Simulation summary

hexagonal Mo₃CrN₄ (P6̄m2) by GGA-PBE (remark: doubtful) -> V/N 9.6 Å^3/atom
Heusler LiAg2In (Fm-3m) by GGA-PBE (remark: doubtful) -> electronic DOS in a window of about ±0.4 eV centered on the Fermi energy 0.298 states/eV per atom
MgIn2TiN4 (P-6m2) by GGA-PBE -> calculated band gap E_g 0.39 eV
orthorhombic thallium lead iodide (TlPbI₃) (Cmcm), (110)-oriented surface, 8.7 Å film by r²SCAN -> calculated minimum direct band gap 2.912 eV [experiment: bulk TlPbI3 (Cmcm): band gap 2.3 eV]
orthorhombic LiSbF₂Br₂(100) surface (Pmn2₁), 3.9 Å film by LDA (remark: doubtful: it includes the strain energy of another functional's geometry) -> specific surface energy 0.18 J/m²
orthorhombic MoPt₂ (Immm) by PET-OMAD-S (machine-learned potential) -> V/N 14.9 Å^3/atom [experiment: volume 15.06 Å³/atom (diffraction)]
monoclinic GaAlO₃ (C2/m), zinc substitutional on gallium, 1 in 6 by GGA-PBEsol -> largest on-site spin moment 0.129 μ_B
NbVC (P3m1) by r²SCAN -> calculated band gap E_g 0.00 eV
trigonal WMoSe₄ (P3̄m1), neutral tungsten self-interstitial, 36-atom cell, from the pure elements by rev-vdW-DF2 -> formation enthalpy 4.77 eV
orthorhombic Pt₂GeSi(100) surface (Pmn2₁), 3.6 Å film by GGA-PBE -> electronic DOS in a window of about ±0.2 eV centered on the Fermi energy 0.503 states/eV per atom
monoclinic Sb₄S₃Te₃ (Cm) by vdW-DF-C09 (remark: doubtful: it includes the strain energy of another functional's geometry) -> E_form -0.24 eV atom⁻¹
Li2Pd4ZnSn (R-3m), In substituting for Zn, 1 in 4 by PET-OMAD-S (machine-learned potential) -> energy of substitution -0.15 eV
TaSnS₄, 2D sheet by rSCAN -> electronic DOS in a window of about ±0.4 eV centered on the Fermi energy 0.326 states/eV per atom
monoclinic CdNi₂Br₆ (C2/m), 2D sheet, 1 layer by rev-vdW-DF2 -> electron affinity (EA) 5.49 eV
zirconium molybdate (ZrMo₂O₈), niobium substitutional on molybdenum in a sheet, 16.7% Nb by GGA-PBEsol (remark: doubtful: the cell's symmetry or starting geometry may have kept it from a lower structure) -> E_vac − E_F 8.45 eV
tetragonal CdZn₂S₃ (I4̄m2), arsenic substitutional on sulfur (next to 2 Cd and 2 Zn), 1 in 15 by r²SCAN+D3(BJ)-ATM -> net spin magnetic moment per cell 1 μ_B, largest on-site spin moment 0.253 μ_B